Calculated properties

LaAl2Ge2 in P-3m1, -1% uniaxial strain along [0001]
functional: PBEsol
lattice constant a: 4.297 Å
lattice constant c: 6.862 Å
density: 5.117 g/cm³
mean distance to the nearest neighbour: 2.660 Å
shortest distance from La to its first shell of neighbours: 3.089 Å
longest distance from La to its first shell of neighbours: 3.089 Å
measured: unstrained LaAl2Ge2 (P-3m1): a = 4.297, c = 7.013 Å (powder, X-ray diffraction)

RuPdSi₂ in P4/mmm
functional: PBEsol
lattice constant a: 2.927 Å
lattice constant c: 6.099 Å
density: 8.378 g/cm³
mean distance to the nearest neighbour: 2.551 Å

chalcopyrite lithium gallium telluride
functional: PBEsol
lattice constant a: 6.318 Å
lattice constant c: 11.77 Å
density: 4.693 g/cm³
mean distance to the nearest neighbour: 2.649 Å
measured: a = 6.338, c = 11.701 Å (chalcopyrite, 300 K, powder XRD)

LiBaF₃ (lithium barium fluoride) in Pm-3m, at p = 2 GPa
functional: PBEsol
lattice constant a: 3.924 Å
density: 5.533 g/cm³
mean distance to the nearest neighbour: 2.124 Å
shortest distance from F to its first shell of neighbours: 1.962 Å
longest distance from F to its first shell of neighbours: 1.962 Å
change in volume: -2.362 %
measured: LiBaF3 (Pm-3m) at ambient pressure: a = 3.993 Å (298 K, powder neutron diffraction); LiBaF3 (Pm-3m) at ambient pressure: density = 5.2 g/cm³

CsCl-type PdIn
functional: PBEsol
lattice constant a: 3.247 Å
density: 10.74 g/cm³
mean distance to the nearest neighbour: 2.812 Å
measured: a = 3.25 Å (B2)

hexagonal-diamond Ge in P63/mmc
functional: r2SCAN
lattice constant a: 3.998 Å
lattice constant c: 6.602 Å
density: 5.279 g/cm³
mean distance to the nearest neighbour: 2.453 Å
measured: Ge (Fd-3m): density = 5.323 g/cm³ (at STP); Ge (P63/mmc): a = 3.986, c = 6.577 Å (nanostructure, synchrotron X-ray diffraction)

β-LiAg in Pm-3m
functional: PBEsol
lattice constant a: 3.104 Å
density: 6.373 g/cm³
mean distance to the nearest neighbour: 2.688 Å
measured: a = 3.17 Å (β, CsCl type, 298 K), density = 5.99 g/cm³ (CsCl type)

ScAl₃N₄ in P3m1
functional: PBEsol
lattice constant a: 3.200 Å
lattice constant c: 10.24 Å
density: 3.327 g/cm³
mean distance to the nearest neighbour: 1.916 Å